Fr3RbCu4 in Pmmm; HSE06 hybrid DFT; energy of formation: 0.47 eV/atom
Ga2Sc3N5 in C2/m; DFT (PBEsol); volume: 10.5 Å³/atom
SnS2 in R-3m, biaxially strained by +1% in the (10-10) plane; vdW-DF; mean electron mass: 0.59 m_e
VNb3C2N2 in P3m1; DFT (PBEsol); density of states within about 0.2 eV of the Fermi level: 0.577 states/eV per atom; shear modulus (Hill average): 171.9 GPa; Young's modulus (Hill average): 435.0 GPa; elastic constant C11: 540.8 GPa; elastic constant C12: 198.8 GPa; elastic constant C13: 130.6 GPa
LiY2RuO6 in C2/m, at 20 GPa; WC; net moment: 0.30 μB/atom
V2CTe in P63/mmc; r2SCAN meta-GGA; bulk modulus: 151 GPa
CO2 in R-3c; r2SCAN+rVV10 (remark: doubtful); volume: 13.5 Å³/atom; vs measured: CO2 (Pa-3): volume = 14.82 Å³/atom (150 K, diffraction)
W2V2S5Te3 in Pm; DFT-LDA; density of states within about 0.4 eV of the Fermi level: 0.556 states/eV per atom
RbMg4Sb3 in P4/mmm, +1% axial strain in the [001] direction; r2SCAN+D4; volume: 31.1 Å³/atom
SrCu2O4 in I41/a, under +2.4% shear between [110] and [001]; DFT (PBEsol); theoretical band gap: 0.68 eV
SnSi3S8 in C2; DFT (PBEsol); mean electron mass: 0.47 m_e
In3Sc2N5 in C2/m; PET-OMAD-S (machine-learned potential); energy of formation: -0.70 eV/atom